| Formula | Symmetry | System | measured | Functional | Remark | ω_max(Γ) [cm⁻¹] |
|---|---|---|---|---|---|---|
| GaAl3N2As2 | Cmm2 | - | - | PBEsol | without LO-TO splitting | 552 |
| NaSrSb | F-43m | - | - | PET-OMAD-S (machine-learned potential) | without LO-TO splitting | 138 |
| L12 Fe3Pt | Pm-3m | - | - | AM05 | without LO-TO splitting | 292 |
| CdAlAsSe | R3m | - | - | PET-OMAD-S (machine-learned potential) | without LO-TO splitting | 340 |
| CaAl2La | Fm-3m | - | - | PBEsol | without LO-TO splitting | 225 |
| Ca3Al4Ga2 | P-62m | - | - | PBEsol | without LO-TO splitting | 267 |
| Rb2SnCl6 | P-3m1 | - | Rb2SnCl6 (Fm-3m): highest zone-centre phonon 318 cm⁻¹ (at room temperature, by Raman spectroscopy, on small crystals) | PET-OMat-S (machine-learned potential) | without LO-TO splitting | 283 |
| Si3C | P-3m1 | uniaxial strain ∥ [11-20]: +1% | - | GFN1-xTB (tight binding) | without LO-TO splitting | 658 |
| NbCr2C2 | R-3m | - | - | PBEsol | without LO-TO splitting | 628 |
| Cd5S2Se3 | Imm2 | - | - | PBEsol | without LO-TO splitting | 285 |
| La4P3Se | I4/mmm | - | - | SevenNet-0 (machine-learned potential) | without LO-TO splitting | 246 |
| Zr3S4Se2 | C2/m | lattice parameters set to Sn3S4Se2 values | - | rVV10 | without LO-TO splitting | 299 |
| ZrTaNb | I4mm | - | - | HSE06 | without LO-TO splitting | 197 |
| Mg5Y | Cmmm | - | - | HSE06 | without LO-TO splitting | 236 |
| SrScZn2Ga2 | P-3m1 | - | - | PBEsol | without LO-TO splitting | 226 |
| Pt2AgAu5 | I4/mmm | -3% uniaxial strain along [110] | - | PET-OMAD-S (machine-learned potential) | without LO-TO splitting | 181 |
| Ti4GaSi | I422 | - | - | r2SCAN | without LO-TO splitting | 397 |
| NaGeSb | P6_3mc | (0001) in-plane biaxial strain of +2%, no out-of-plane cell relaxation | - | r2SCAN | without LO-TO splitting | 218 |
| CaMg2Ag3 | P4/mmm | - | - | PBEsol | without LO-TO splitting | 232 |
| MoPtZn | P4mm | - | - | HSE06 | without LO-TO splitting | 246 |
| TaNbCu3Al3 | P4mm | +3% (001) biaxial strain | - | r2SCAN | without LO-TO splitting | 314 |
| InGa5As6 | P31m | uniaxial strain ∥ [11-20]: -3% | - | r2SCAN | without LO-TO splitting | 278 |
| HfNb2Mo3 | Cmmm | - | - | PBEsol | without LO-TO splitting | 235 |
| WGe5C6 | C222 | - | - | PBEsol | without LO-TO splitting | 761 |